{"compound": "cubic PuAl3", "method": "rVV10", "density of electronic states g(E) within roughly 0.4 eV on either side of the Fermi level [states/eV per atom]": 1.099, "maximum atom-resolved spin moment [μ_B]": 4.861}
{"compound": "CdAl4Sb4Se", "space_group": "R3m", "system": "+1.2% uniaxial strain along [11-20]", "method": "HSE06", "average volume per atom [Å³/atom]": 29.4}
{"compound": "C14H12N2S4", "space_group": "P-1", "system": "at 2 GPa", "method": "r2SCAN+D3(BJ)", "average volume per atom [Å³/atom]": 9.9}
{"compound": "ordered Sc2Se1.5Te1.5", "space_group": "R-3m", "system": "-1.5% biaxial strain in the (0001) plane", "method": "HSE06+D3", "(0001) out-of-plane strain [%]": 0.774}
{"compound": "C6Cl4O2", "space_group": "P21/c", "system": "at 4.5 GPa", "method": "r2SCAN+rVV10", "average volume per atom [Å³/atom]": 13.7, "measured": "C6Cl4O2 (P21/c) at ambient pressure: volume = 16.71 Å³/atom (123 K, diffraction)"}
{"compound": "MgSb2O6", "space_group": "P-31m", "method": "SevenNet-l3i5 (machine-learned potential)", "C44 [GPa]": 44.48, "polycrystalline Poisson's ratio ν (Hill average)": 0.279, "speed of sound (longitudinal, polycrystalline) [km/s]": 5.859, "S-wave velocity of the polycrystalline material [km/s]": 3.244, "elastic Debye temperature θD [K]": 467.2}
{"compound": "BaCuSi2", "space_group": "Cmcm", "method": "PBEsol", "average volume per atom [Å³/atom]": 20.5}
{"compound": "EuPtGe3", "space_group": "I4mm", "method": "MACE-MPA-0 (machine-learned potential)", "formation energy from the elements [eV atom⁻¹]": -0.67}
{"compound": "LaFe3Ge2", "space_group": "P63/mmc", "system": "spins ferromagnetic", "method": "vdW-DF2", "density of electronic states g(E) within roughly 0.4 eV on either side of the Fermi level [states/eV per atom]": 0.877, "spin polarization around the Fermi energy [%]": -29.28, "maximum atom-resolved spin moment [μ_B]": 2.502}
{"compound": "ordered In0.5Al0.5Se", "space_group": "I-42d", "system": "at 1 GPa", "method": "HSE06", "unit-cell parameter a [Å]": 7.216, "unit-cell edge length c [Å]": 8.306, "crystal density [g/cm3]": 4.604, "mean nearest-neighbour (NN) spacing [Å]": 2.592, "shortest bond length from Al to its first coordination sphere [Å]": 2.386, "longest Al–neighbour distance in the first coordination sphere [Å]": 2.386}
{"compound": "HfSn4S8Se2", "space_group": "C2/m", "system": "+3% biaxial strain in the (001) plane", "method": "r2SCAN+D3(BJ)", "average volume per atom [Å³/atom]": 24.3}
{"compound": "Hf2PdSi2", "space_group": "C2/m", "method": "HSE06", "formation energy from the elements [eV atom⁻¹]": -0.97}
{"compound": "Ti3Sn", "space_group": "Cmcm", "system": "-1.5% biaxial strain in the (001) plane", "method": "AM05", "average volume per atom [Å³/atom]": 16.9}
{"compound": "CsAuF4", "space_group": "P4/mmm", "method": "SCAN", "formation energy from the elements [eV atom⁻¹]": -1.84}
{"compound": "LaAu2PdGa2", "space_group": "P-3m1", "method": "PET-OMat-S (machine-learned potential)", "remark": "without LO-TO splitting", "top zone-centre optical mode [cm⁻¹]": 171}
{"compound": "AlGeTe3", "space_group": "P-31m", "system": "on the lattice of InGeTe3", "method": "vdW-DF2", "calculated bandgap energy [eV]": 0.61}
{"compound": "C5H10N2O7P2", "space_group": "P-1", "system": "at 2 GPa", "method": "r2SCAN0", "calculated minimum direct energy gap [eV]": 7.266}
{"compound": "Ba2TaO4", "space_group": "I4/mmm", "method": "MACE-MPA-0 (machine-learned potential)", "average volume per atom [Å³/atom]": 16.9}
{"compound": "alpha-Ti3Au", "space_group": "Pm-3m", "method": "MACE-MPA-0 (machine-learned potential)", "remark": "without LO-TO splitting", "top zone-centre optical mode [cm⁻¹]": 161}
{"compound": "ordered Sn0.25Ge0.75S", "space_group": "R-3m", "system": "on the lattice of SnGe3Se4", "method": "r2SCAN", "calculated bandgap energy [eV]": 0.19, "measured": "Sn0.25Ge0.75S (Pnma): band gap = 1.4 eV (nanostructure, diffuse reflectance)"}
{"compound": "Ba4CaO5", "space_group": "I4/m", "method": "PBEsol", "C13 [GPa]": 47.68, "C33 [GPa]": 132.3, "C44 [GPa]": 36.16, "polycrystalline Poisson's ratio ν (Hill average)": 0.283, "speed of sound (longitudinal, polycrystalline) [km/s]": 4.742, "S-wave velocity of the polycrystalline material [km/s]": 2.606}
{"compound": "GaAl4As2Sb3", "space_group": "I-4m2", "system": "-0.5% biaxial strain in the (001) plane", "method": "r2SCAN", "remark": "doubtful", "CBM effective mass [m0]": 0.20}
{"compound": "SnS2", "system": "sheet, -2.4% biaxial strain in its plane", "method": "LDA", "CBM effective mass [m0]": 0.35}
{"compound": "YNaGe2S4", "space_group": "P2/m", "method": "PBEsol", "average volume per atom [Å³/atom]": 20.5}
{"compound": "LiNbO3-type ZnSnO3", "space_group": "R3c", "system": "-0.75% biaxial strain in the (11-20) plane", "method": "HSE06", "remark": "doubtful", "hole effective mass mh* harmonically averaged over directions [m0]": 2.504}
{"compound": "In5P2As3", "space_group": "I-4m2", "method": "EV93", "calculated bandgap energy [eV]": 0.57, "measured": "In5P2As3 (alloy, F-43m): band gap = 0.79 eV (film, 77 K, photoluminescence)"}
{"compound": "Rb2Ni2ZnO4", "space_group": "C2/c", "method": "PBE+U", "magnetization M [Bohr magnetons per atom]": 0.00}
{"compound": "Ti3B2O", "space_group": "C2/c", "method": "r2SCAN", "average volume per atom [Å³/atom]": 10.7}
{"compound": "TaAu6Ag", "space_group": "C2/m", "method": "optPBE-vdW", "average volume per atom [Å³/atom]": 18.0}
{"compound": "YSc2S3", "space_group": "P-3m1", "system": "-3% uniaxial strain along [11-20]", "method": "r2SCAN", "density of electronic states g(E) within roughly 0.2 eV on either side of the Fermi level [states/eV per atom]": 0.461, "strain-induced change in total energy [meV atom⁻¹]": 5.933, "uniaxial stress (tension positive) [GPa]": -3.312}
{"compound": "CdSiCl6", "space_group": "R-3", "method": "DD-r2SCANH", "calculated minimum direct energy gap [eV]": 4.845}
{"compound": "Li2Ba2AsBi", "space_group": "Ama2", "method": "PBEsol", "average volume per atom [Å³/atom]": 29.3}